First-principles data

Crystal & Space group & System & observed & Theory & Remark & Result \\
\hline
GeRuSi$_{2}$Y & Fmm2, orthorhombic & - & - & PET-OMat-S (machine-learned potential) & - & maximum phonon frequency at Γ (simulation cell) 444.7 cm-1 \\
NiV$_{5}$ & Cmmm, orthorhombic & at 3 gigapascals & - & PET-OMat-S (machine-learned potential) & - & V/N 13 Å³ per atom \\
CoGeMn$_{2}$ & F-43m, cubic & +1.5% shear deformation between [110] and [001] & unstrained CoGeMn2 (F-43m): saturation moment per atom 0.7475 μB (polycrystal, 5 K, SQUID) & DFT (r2SCAN) & doubtful: the run may have ended in a false, metastable or unconverged electronic or spin state & total magnetic moment per atom 2.2 μB per atom \\
Cu$_{2}$GeSTe$_{3}$Zn & Cm, monoclinic & - & - & DFT (r2SCAN) & - & V/N 25 Å³ per atom \\
N$_{3}$ScTi$_{2}$ & Immm, orthorhombic & - & - & rSCAN & - & V/N 10 Å³ per atom \\
ordered Ga$_{0.625}$Al$_{0.375}$Sb$_{0.875}$As$_{0.125}$ & Pm, monoclinic & - & - & hybrid DFT (HSE06) & - & mass per unit volume 4.975 g cm⁻³; ⟨d$_{NN}$⟩ 2.614 Å; unit cell dimension a 10.55 Å; lattice parameter b 4.311 Å; lattice parameter c 10.56 Å; ∠(a, c) of the conventional cell 109.4 ° \\
NaN3 & C2/m & - & - & DFT-PBEsol & - & lowest zone-center optical phonon frequency (negative if imaginary) 120.3 cm-1 \\
Ni$_{2}$SiTi & P6$_{3}$/mmc, hexagonal & - & - & r²SCAN-L & - & V/N 12 Å³ per atom \\
ordered Cd$_{0.5}$Hg$_{0.5}$S$_{0.5}$Te$_{0.5}$ & Cm, monoclinic & +1.2% shear deformation between [010] and [001] & - & optB88-vdW & - & E(ε) − E(0) 0.165 meV atom⁻¹; tangential stress 0.144 GPa \\
Ag3CuIn2 & Pm & +0.75% shear strain between [001] and [010] & - & PET-OMat-S (machine-learned potential) & - & lowest zone-center optical phonon frequency (negative if imaginary) 44.80 cm-1 \\
ordered Cs$_{0.25}$Rb$_{0.5}$K$_{0.25}$H & Cmmm, orthorhombic & - & - & AM05 & - & enthalpy of formation -0.1 eV/atom \\
BiCsF$_{6}$Zn & P312, trigonal & (10-10) plane strained biaxially by -1.5%, remaining dimensions unchanged & - & evGW0@PBEsol & - & calculated band gap 7.8 eV \\
IrScSi$_{3}$ & I4mm, tetragonal & fixed YIrSi$_{3}$ cell & - & DFT-PBEsol & - & ⟨d$_{NN}$⟩ 2.465 Å; average of the 17 shortest interatomic distances from the Sc site 3.198 Å \\
Cu$_{2}$GaTi & P4/mmm, tetragonal & - & - & PET-MAD-S 1.6 (machine-learned potential) & - & lowest zone-center optical phonon frequency (negative if imaginary) 125.0 cm-1 \\
Al$_{3}$Ir$_{5}$ & Cmmm, orthorhombic & fixed Pt$_{5}$Al$_{3}$ cell & - & hybrid DFT (HSE06) & - & electronic density of states near the Fermi level (within about 0.2 eV) 0.578 states/eV per atom \\
Al$_{2}$Te$_{5}$ & Cc, monoclinic & fixed In$_{2}$Te$_{5}$ cell & - & r²SCAN+D3(BJ) & - & ⟨d$_{NN}$⟩ 2.658 Å; average of the 4 shortest interatomic distances from the Al site 2.673 Å \\
Ge$_{3}$SeTe$_{2}$ & Immm, orthorhombic & - & - & DFT (r2SCAN) & - & enthalpy of formation 0.0 eV/atom \\
NbTaV & Imma, orthorhombic & - & - & DFT (r2SCAN) & - & unit cell dimension a 5.108 Å; lattice parameter b 5.425 Å; lattice parameter c 7.342 Å; mass per unit volume 10.61 g cm⁻³; ⟨d$_{NN}$⟩ 2.732 Å \\
Al3PAs2 & I-4m2 & - & - & DFT-PBEsol & - & c$_{13}$ 58.27 GPa; c$_{33}$ 113.4 GPa; c$_{44}$ 53.68 GPa; polycrystalline Poisson's ratio ν (Hill average) 0.272; Vickers hardness (empirical model) 6.259 GPa; aggregate compressional wave velocity V$_{P}$ 6.348 km s⁻¹ \\
InBPSb & R3m & - & - & DFT-PBEsol & - & V/N 21 Å³ per atom \\
S$_{4}$SnZr & I-4, tetragonal & - & - & DFT-PBEsol & without LO-TO splitting & ω$_{max}$(Γ) 369 cm-1 \\
ordered Mg$_{0.5}$Cd$_{0.5}$PtO$_{3}$ & R3, rhombohedral & fixed MgZnPt$_{2}$O$_{6}$ cell & - & DFT-PBEsol & without LO-TO splitting & ω$_{max}$(Γ) 681 cm-1 \\
In2TaNbO8 & P2 & -0.75% biaxial strain in the (010) plane & - & DFT (r2SCAN) & - & maximum first-shell Ta–neighbour separation r$_{max}$ 2.128 Å; strain along the (010) plane normal 0.800 % \\
LaOPZn & R-3m, rhombohedral & - & - & DFT (r2SCAN) & - & ε$_{s}$ 20 \\